Formula	Space group	Case	expt.	Method	Remark	Ionization potential (IP) [eV]
hexagonal-diamond Ge	P63/mmc	(11-20) surface, 6.0 Å film, hydrogen-capped	-	r2SCAN	-	5.15
LiGaO2	Pna21	(100) surface, 8.1 Å film	-	LDA	-	6.07
HfZr2Se6	R-3	sheet, 2 layers	-	PBE+D3(BJ)	-	5.47
Pt4 S4 Se3 Te1	-	2D form	-	HSE03	doubtful	6.63
zinc-blende GaP	F-43m	(110) surface, 11.6 Å film	ionisation energy 6.01 eV ((110) face)	HSE06@PBE	-	5.75
hexagonal Ga2 S1 Se1	P6₃mc	2D form, 1 monolayer	-	LDA	doubtful	5.85
Ga1 In3 S1 Se1 Te2	-	2D form	-	HSE06	-	6.17
2H-SiC(101̄0) surface	-	13.3 Å layer with hydrogen surface passivation	-	r2SCAN	-	5.11
trigonal Al1 As1 Ga2 Sb2(112̄0) surface	P3m1	6.4 Å thick film	-	r2SCAN	-	5.09
tetragonal Al1 In2 Sb3(1 0 0) surface	I4̄m2	6.9 Å thick film	-	PBE	-	4.65
Bi3 Sb1 Se3 Te3	-	2D form	-	LDA	-	5.61
monoclinic Hf4 S5 Se3	Cm	2D form, number of layers: 2	-	r²SCAN+rVV10	-	6.21